First-principles data

monoclinic C16H12N2O5Pb (021) (C2/c), top layer H (out of PbOH2), then H (out of CH), CH (out of C2H4), C (out of C2O), half a layer of C, CH, H, CO (out of C2O), CH3 (out of C2H4), C, CH, C (out of CH), C2N, PbOH (out of PbOH2) and N, from the bulk band edges by DFT-HSE06 => electron affinity 2.26 eV
orthorhombic Mg8B5N10I (Imma), Mg vacancy, most favourable growth environment for this defect, position 8i, (x, y, z) = (0.2, 0.25, 0.03) by r2SCAN with HSE06 band edges => formation energy with Fermi level at valence band top (charge +2) 4.83 eV, formation energy with Fermi level at valence band top (charge +1) 5.13 eV, formation energy with Fermi level at valence band top (charge -1) 6.61 eV, formation energy with Fermi level at valence band top (charge -2) 8.91 eV
Ge, K hopping between interstitial positions, diamond-cubic, charge state +1 by DFT-HSE06 => migration barrier (in all three dimensions) 1.42 eV
rhombohedral Sr3WO6 (R-3), H interstitial by r2SCAN with HSE06 band edges => transition level above valence band (+1/0) 3.63 eV, transition level below conduction band (+1/0) 1.10 eV, transition level above valence band (0/-1) 3.76 eV, transition level below conduction band (0/-1) 0.98 eV
tetragonal Sc4HfAg3 (101) (P4/mmm), top layer half a layer of Ag, then Sc and Ag by DFT-r2SCAN => surface energy 1.46 J/m²
bixbyite In2O3 (Ia-3), Mo on In's site next to interstitial H by DFT-HSE06 => binding energy (positive if they attract) (Fermi level at the host's own trapped hole's level) -0.84 eV, binding energy (positive if they attract) (Fermi level at mid-gap) -0.84 eV, binding energy (positive if they attract) (Fermi level at the conduction band's bottom) -0.26 eV, binding energy (positive if they attract) (between neutral defects) -0.26 eV
monoclinic AgMn(PO4)2 (10-1) (C2/m), top layer O, then O and 2 O by DFT-r2SCAN => moment within spheres of topmost atoms (Ag) 0.36 μB, moment within spheres of topmost atoms (Mn) 2.38 μB
tetragonal BaMo4O8(PO4)2 (I-42m), C substituting for O, Wyckoff 8i, at 0.13 0.13 0.59 in direct coordinates by r2SCAN with HSE06 band edges (remark: further charges may be stable) => zero phonon line (hole capture at charge -1) 2.26 eV, relaxation energy (hole capture at charge -1) 0.98 eV, mean phonon energy (hole capture at charge -1) 66 meV, lower bound on the Huang Rhys factor (hole capture at charge -1) 14.8, classical barrier to nonradiative capture (hole capture at charge -1) 0.41 eV, emission peak if radiative (hole capture at charge -1) 1.27 eV
CaSnO3 (Imma), (121) surface, ending in 2 O over O by DFT-r2SCAN => filled surface states above valence top 0.44 eV, empty surface states below conduction bottom 0.40 eV, tensile surface stress averaged over directions 1.4 N/m
orthorhombic Pd2B (100) (Pnnm), top layer half a layer of B, then 2 Pd by DFT-r2SCAN => outer atoms move out from slab middle (B) -0.56 Å
(Y0.1Sc0.9)2Si2O7 (C2/m), disordered solid solution by DFT-r2SCAN (remark: The cell didn't keep the structure that is given, since the atoms of one kind of site moved 0.09 Å together, so its values are those of a distorted form) => formation energy -3.44 eV per atom
orthorhombic ZnGaON (Pca21), O vacancy, atomic chemical potentials pinned by the products of host decomposition by r2SCAN with HSE06 band edges (remark: further charges may be stable) => formation energy with Fermi level at valence band top (charge +2) -1.21 eV, formation energy with Fermi level at valence band top (charge +1) 0.14 eV, formation energy with Fermi level at valence band top (charge 0) 1.21 eV
B2 SnTe (111), top layer half a layer of Te, then Sn by r2SCAN+rVV10 => outer atoms move out from slab middle (Te) 1.06 Å
orthorhombic GeP2 (010) (Pbam), top layer P, then P and P, from the bulk band edges by DFT-HSE06 => electron affinity 4.05 eV
cubic perovskite PbTiO3 (210), top layer half a layer of PbO, then TiO2 by DFT-r2SCAN => tensile surface stress averaged over directions 0.0 N/m
4H-SiC, Si-on-C antisite defect adjacent to As substituting for Si by DFT-HSE06 (remark: As_Si–Si_C can rearrange into a lower defect; shallow levels aren't counted) => lowest stable charge -1 e
tetragonal HfSiO4 (I41/amd), O vacancy adjacent to N substituting for O by DFT-HSE06 (remark: shallow levels aren't counted) => lowest stable charge -3 e
tetragonal Nb2RuPtSn2 (001) (I-42d), top layer RuPt, then Nb2Sn2 by DFT-r2SCAN => work function 4.06 eV
tetragonal Sn2MoO6 (P42/mnm) by r2SCAN+U => formation energy -1.98 eV per atom
tetragonal La12YSn3 (001) (P4/mmm), top layer LaSn, then 2 La, LaSn, 2 La and LaSn by DFT-r2SCAN => work function 2.66 eV
tetragonal FeSi2 (001) (P4/mmm), top layer Si, then Fe by DFT-r2SCAN => work function 5.60 eV [experiment: FeSi2 (Cmce): work function = 4.7 eV (film, ultraviolet photoelectron spectroscopy)]
Ca3Zr2O7 (Cmcm), (110) surface, ending in Ca over ZrO4, from the bulk band edges by DFT-HSE06 => ionization potential 5.22 eV
hexagonal Nb4VS8 (10-10) (P63/mmc), top layer half a layer of Nb, then 2 S by DFT-r2SCAN => tensile surface stress averaged over directions 0.7 N/m
monoclinic Sr2VO(PO4)2 (10-1) (Cc), top layer 2 O, then O, from the bulk band edges by DFT-HSE06 => electron affinity 4.07 eV
monoclinic CaTe2O5 (P21/c), Te vacancy, at (0.26, 0.68, 0.22) on a 4e lattice site by r2SCAN with HSE06 band edges => zero phonon line (electron capture at charge 0) 2.52 eV, relaxation energy (electron capture at charge 0) 1.70 eV, mean phonon energy (electron capture at charge 0) 95 meV, classical barrier to nonradiative capture (electron capture at charge 0) 0.10 eV
orthorhombic CoPSe (Pbca), I substituting for Se by r2SCAN with HSE06 band edges (remark: further charges may be stable) => transition level above valence band (+1/0) 1.43 eV, transition level below conduction band (+1/0) 0.04 eV
monoclinic Cu2CdGeTeSe3 (110) (Cm), top layer half a layer of Cd, then Te, from the bulk band edges by DFT-HSE06 => ionization potential 5.02 eV
orthorhombic V2O5 (Pnma), N substituting for O, 4c lattice site at (0.07, 0.25, 0.54) in reduced coordinates by r2SCAN+rVV10 with HSE06 band edges (remark: further charges may be stable) => transition level above valence band (+3/+2) 1.70 eV, transition level below conduction band (+3/+2) 1.86 eV, transition level above valence band (+2/+1) 2.13 eV, transition level below conduction band (+2/+1) 1.43 eV, transition level above valence band (+1/-1) 2.42 eV, transition level below conduction band (+1/-1) 1.14 eV
monoclinic Mg3Se2S (Cc), native Mg interstitial, at the allowed chemical potentials that minimize its formation energy by r2SCAN+rVV10 with HSE06 band edges => formation energy with Fermi level in mid gap 0.23 eV
trigonal Li2Pt(IO3)6 (P3), native O interstitial by r2SCAN with HSE06 band edges => transition level above valence band (+2/0) 1.18 eV, transition level below conduction band (+2/0) 2.36 eV, transition level above valence band (0/-2) 2.35 eV, transition level below conduction band (0/-2) 1.19 eV
tetragonal BaNi2P4 (211), top layer NiP, then BaP2 by DFT-r2SCAN => outer atoms move out from slab middle (Ni) -0.35 Å, outer atoms move out from slab middle (P) -0.17 Å
monoclinic Co(VO)2(PO4)2 (001) (P21/c), top layer O, then half a layer of P and 2 O by r2SCAN+U => moment within spheres of topmost atoms (V) 0.03 μB, moment within spheres of topmost atoms (Co) 2.55 μB